DFT results

Calculations on AgAu [P4/mmm] with r2SCAN+rVV10 yield a density of states N(E) averaged over approximately E$_F$ ± 0.4 eV of 0.252 states/eV per atom, a Voigt–Reuss–Hill shear modulus of 32.66 GPa, a Young's modulus E in the Hill approximation of 90.93 GPa and a mixing energy relative to Ag and Au in the Fm$\bar{3}$m structure of -77.43 meV per atom.

With r2SCAN, we obtain for a (11$\bar{2}$0)-oriented slab of CoPdNi (about 8 Å thick, with Fe for the outermost Pd) a net spin moment of 1.32 μB per atom.

With LDA, we obtain for NbWS2Se2 [Cm] a density of states N(E) averaged over approximately E$_F$ ± 0.2 eV of 0.502 states/eV per atom.

With PBEsol, we obtain for the La$_2$Co$_2$O$_3$Se$_2$(100) surface [I4/mmm, no. 139] (4.0 Å film) (remark: not the ground state) a mean nearest-neighbour distance of 2.234 angstrom, a distance between the top and bottom atomic planes of the slab of 4.146 angstrom and a shortest interatomic contact of 2.038 angstrom.

With PBEsol, we obtain for a sheet of BiSb3O4Br4 a theoretical E$_g$ of 1.72 eV.

Calculations on the (11-20) surface of Ba2ScTaS6 [R-3] (7.1 Å film) with PBE yield an IP of 5.96 eV.

Calculations on the (11-20) surface of CdHgSSe [R3m] (8.6 Å film) with HSE06+D3(BJ) yield a theoretical E$_g$ of 1.89 eV.

Calculations on the Nb$_3$S$_4$(0001) surface [P6$_3$/m, no. 176] (8.4 Å film) with r2SCAN+SOC yield a work function φ of 4.40 eV.

With PBEsol, we obtain for P substituting for Se (next to 3 Cd and 3 Sn) in SnCd2Se2Te [P3m1] (1 in 8) a density of states N(E) averaged over approximately E$_F$ ± 0.4 eV of 0.198 states/eV per atom.

Calculations on Li$_4$AsP$_3$Se$_8$ [Cm, no. 8] with r2SCAN yield a mixing energy relative to LiAsSe$_2$ and LiPSe$_2$ in the C2/m structure of 0.984 meV per atom.

Calculations on CdZnSeTe [R3m] with r2SCAN yield a formation energy of -0.60 eV per atom.

Calculations on the (10-10) surface of CdAl [R-3m] (5.1 Å film) with PBE+D3 (remark: doubtful) yield a density of states N(E) averaged over approximately E$_F$ ± 0.2 eV of 0.269 states/eV per atom.

With r2SCAN+rVV10, we obtain for a (11$\bar{2}$0)-oriented slab of ZrB$_2$ (about 9 Å thick, with Nb for the outermost Zr) a density of states N(E) averaged over approximately E$_F$ ± 0.2 eV of 0.269 states/eV per atom.

Calculations on Al-site Be in Ga$_2$AlSb$_3$ [P3m1, no. 156] (1 in 4) with PBE yield a lattice parameter a of 4.355 angstrom, a cell parameter along the c axis of 10.70 angstrom, a mean dopant–neighbour distance over the 4 closest atoms of 2.489 angstrom and a ΔV/V (per-atom volumes) of -2.692 %.

With PBEsol, we obtain for the (010) surface of CdZnSe2 [Cm] (6.2 Å film) a theoretical E$_g$ of 1.91 eV. Experimentally, bulk CdZnSe2 (alloy, F-43m) has a band gap of 2.1 eV (experimental value quoted from Adachi's 2009 compilation).

With PET-OMat-S (machine-learned potential), we obtain for the (11-20) surface of TiNbInC [P-6m2] (6.3 Å film) a γ$_{surf}$ of 2.11 J/m2.

With r2SCAN, we obtain for a neutral Cu monovacancy in ScCu$_2$N$_2$I [P$\bar{6}$m2, no. 187] (24-atom cell, from the pure elements) a formation enthalpy of 1.09 eV.

Calculations on Ag$_6$NbVO$_8$ [C2, no. 5] with PBEsol yield an atomic volume of 14.4 A^3/atom.

With r2SCAN+D3(BJ), we obtain for a 2D form of WMoSe$_3$Te [C2/m, no. 12] (1 layer) a mean nearest-neighbour distance of 2.560 angstrom, an out-of-plane distance between the outermost atoms of 3.538 angstrom, a lattice parameter a of 3.359 angstrom and a lattice constant b of 5.815 angstrom.

With PBEsol, we obtain for Ca$_2$OsH$_6$ [Fm$\bar{3}$m, no. 225] a formation energy of -0.66 eV per atom.

Calculations on W$_2$NbS$_4$Se$_2$ [Cm, no. 8] with PBE+D3(BJ) yield a lattice parameter a of 12.27 angstrom, a lattice constant b of 3.256 angstrom, a cell parameter along the c axis of 9.605 angstrom and a conventional unit cell angle β of 119.6 deg.

With LDA, we obtain for Ga-site Mg in Ge$_2$SbGaTe$_5$ [P3m1, no. 156] (1 in 4) (remark: doubtful: it includes the strain energy of another functional's geometry) a substitution energy E$_{sub}$ of -0.96 eV.

Calculations on TiVGe$_2$Si$_2$ [F222, no. 22] with WC yield a theoretical E$_g$ of 0.00 eV.

Calculations on a 2D form of rhombohedral MoS$_2$ (1 layer) with PBE+D3(BJ) yield a conduction-band effective mass of 0.47 mₑ.